{"compound": "Al2CS", "space_group": "P-3m1", "method": "the RPA on formation and cohesion (on r2SCAN's orbitals)", "formation energy from exact exchange plus RPA correlation (EXX+RPA) [eV per atom]": -0.82, "atomisation energy per atom within the random phase approximation (RPA) [eV per atom]": 4.89}
{"compound": "PtZnS2", "space_group": "P-4m2, No. 115", "method": "r2SCAN+rVV10", "ρ [g cm⁻³]": 7.15, "ΔE vs. competing phases [meV per atom]": 33, "cohesion energy [eV per atom]": 4.20}
{"compound": "InOF", "space_group": "Pmmn", "method": "r2SCAN+rVV10", "net magnetization [Bohr magnetons per atom]": 0.00}
{"compound": "Rh5VMg2B2", "space_group": "P4/mbm, No. 127", "system": "double counting: fixed, bands: r2scan, kelvin: 600", "method": "r2SCAN+DMFT at 600 K with a fixed double counting", "proportion of states on the magnetic ions at the poorer edge of the DMFT band gap, defined as 0 if the gap is absent or set by a broad band [%]": 0.00}
{"compound": "Ir2RuO6", "space_group": "P42/mnm, No. 136", "system": "double counting: following, bands: pbesol, kelvin: 600", "method": "PBEsol+DMFT at 600 K, paramagnetic", "energy gap from paramagnetic DMFT [eV]": 0.0, "DMFT mass renormalization": 1.19, "coefficient of the T-linear electronic heat capacity per formula unit in DMFT [mJ/(mol K²)]": 17.4, "largest long-lived local moment of the paramagnet along a single axis from dynamical mean-field theory [μB]": 0.30, "maximum root-mean-square z component of the instantaneous local moment in DMFT [μB]": 1.43}
{"compound": "SnBeNb6", "space_group": "Pm-3, No. 200", "method": "r²SCAN", "theoretical bandgap [eV]": 0.00}
{"compound": "Ru4Co3Ta", "space_group": "Im-3m, No. 229", "system": "spin-unpolarized", "method": "r²SCAN", "V/N [Å³ per atom]": 12.9}
{"compound": "Ta4TiGa4Sr7O24", "space_group": "P1, No. 1", "method": "r²SCAN", "ΔE_f [eV per atom]": -3.01}
{"compound": "HfGa2O5", "space_group": "P21/c, No. 14", "method": "r²SCAN", "ΔE_f [eV per atom]": -2.67}
{"compound": "TiB4", "space_group": "Immm, No. 71", "method": "r²SCAN", "V/N [Å³ per atom]": 8.6}
{"compound": "Y2BaTe4", "space_group": "P2/m, No. 10", "system": "spin-unpolarized", "method": "r²SCAN", "V/N [Å³ per atom]": 39.6, "measured": "Y2BaTe4 (Pnma): volume 34.95 Å³/atom (diffraction)"}
{"compound": "InZn2AgTe4", "space_group": "I-4, No. 82", "method": "r2SCAN+rVV10", "G-modulus [GPa]": 19, "modulus of elasticity [GPa]": 50}
{"compound": "NaLaV2O6", "space_group": "Fm-3m", "method": "r²SCAN", "ΔE_f [eV per atom]": -2.90}
{"compound": "YSiBO5", "space_group": "C2/c, No. 15", "method": "r²SCAN", "ΔE_f [eV per atom]": -3.13}
{"compound": "VCrFe2O6", "space_group": "R3, No. 146", "method": "r2SCAN+U", "incompressibility [GPa]": 220}
{"compound": "NbSeF2", "space_group": "R32, No. 155", "method": "r2SCAN+rVV10", "ρ [g cm⁻³]": 4.37, "ΔE vs. competing phases [meV per atom]": 88, "cohesion energy [eV per atom]": 5.16, "density of states at the Fermi level [per eV per atom]": 0.20}